At the PBE level, orthorhombic Ge3N2O3 (Cmc21) shows a formation energy of -0.72 eV atom⁻¹.
At the rev-vdW-DF2 level, orthorhombic PdSeS (Pca21) (ε_[010] = +3%, uniaxial) shows a volume of 20.6 Å³/atom.
At the MACE-MPA-0 (machine-learned potential) level, TaWCSi (C2/m) (+1.2% biaxial strain in the (001) plane) shows an E(ε) − E(0) of 4.834 meV per atom and an average in-plane stress (tensile positive) of 4.912 GPa.
According to PBEsol, LaAlSc2O6 (P4/mmm) has a volume of 12.9 Å³/atom.
According to PET-OMat-S (machine-learned potential), cubic GeTe (Fm-3m) has a volume of 27.0 Å³/atom. As measured, it has a volume of 26.81 Å³/atom (diffraction).
At the rev-vdW-DF2 level, orthorhombic SiAl (Cmmm) (remark: doubtful: it includes the strain energy of another functional's geometry) shows a formation energy of 0.28 eV atom⁻¹.
At the PET-MAD-S 1.6 (machine-learned potential) level, orthorhombic Ga4P3As (Pmm2) (remark: without LO-TO splitting) shows a highest phonon wavenumber at q = 0 (without LO–TO splitting) of 365 1/cm.
At the optB88-vdW level, HfZrI8 (P2) shows a hole conductivity effective mass (directional harmonic mean) of 0.629 m₀.
At the PBEsol level, tetragonal SiGe5N8 (I-4) shows a volume of 11.1 Å³/atom.
According to LDA, Ge2Sn (Imm2) has a volume of 25.4 Å³/atom.
According to PBEsol, tetragonal KCuCrN2 (P-4m2) (at the lattice parameters of KCuWN2) has a total magnetic moment per atom of 0.40 μB/atom.
At the rev-vdW-DF2 level, hexagonal boron nitride (biaxial ε∥ = -3%, (0001) plane) shows an electron effective mass m* of 0.53 m₀.
According to PBE, SrCaPt3O8 (R3m) has a hole conductivity effective mass (directional harmonic mean) of 2.754 m₀.
According to PBEsol, orthorhombic CoCuSi2 (Pmc21) (biaxial ε∥ = +0.75%, (001) plane) has a volume of 12.3 Å³/atom.
At the PET-MAD-S 1.6 (machine-learned potential) level, β-SnF2 (P212121) (remark: doubtful: it includes the strain energy of another functional's geometry) shows a formation energy of -2.40 eV atom⁻¹. Experimentally, SnF2 (C2/c) has a formation enthalpy of -648.5 kJ/mol, or -2.24 eV/atom (298.15 K).
At the PBEsol+SOC level, an ultrathin sheet of SnTaS2Te2 shows an electron work function of 4.94 eV.
According to PBE, orthorhombic RuAl2N3 (Pmmn) (remark: doubtful: it includes the strain energy of another functional's geometry) has a formation energy of -0.57 eV atom⁻¹.
According to PBE, trigonal LaGdO2S (P3m1) (ε_[11-20] = -1.5%, uniaxial) has a total magnetic moment per atom of 1.40 μB/atom.
According to PBE+D4, monoclinic Ba4P2FCl (C2/m) (biaxial ε∥ = -0.5%, (010) plane) has a volume of 32.7 Å³/atom.
At the rev-vdW-DF2 level, rhombohedral In3GaAs4 (R3m) (ε_[0001] = +3.6%, uniaxial) shows a calculated bandgap of 0.00 eV. In experiments on unstrained In0.75Ga0.25As (alloy, F-43m), the band gap is 0.57 eV (12 K, band-to-band photoluminescence peak).
At the SCAN level, trigonal In3GaAl2Sb6 (P3m1) (remark: doubtful: it includes the strain energy of another functional's geometry) shows a formation energy of -0.17 eV atom⁻¹.
At the SevenNet-l3i5 (machine-learned potential) level, trigonal HfTi2Mo3N6 (P3m1) (remark: doubtful: it relaxed to a cell whose proportions differ from the given one's by over 8%) shows a formation energy of -0.95 eV atom⁻¹.
According to PBE, Re3CuZn4 (Im-3m) has a volume of 14.0 Å³/atom.
At the PBE level, hexagonal Ti3C2Si (P63/mmc) (biaxial ε∥ = +2.4%, (0001) plane) shows a calculated bandgap of 0.00 eV. In the lab, unstrained Ti3C2Si (P63/mmc) shows a band gap of 0 eV (a metal, no gap).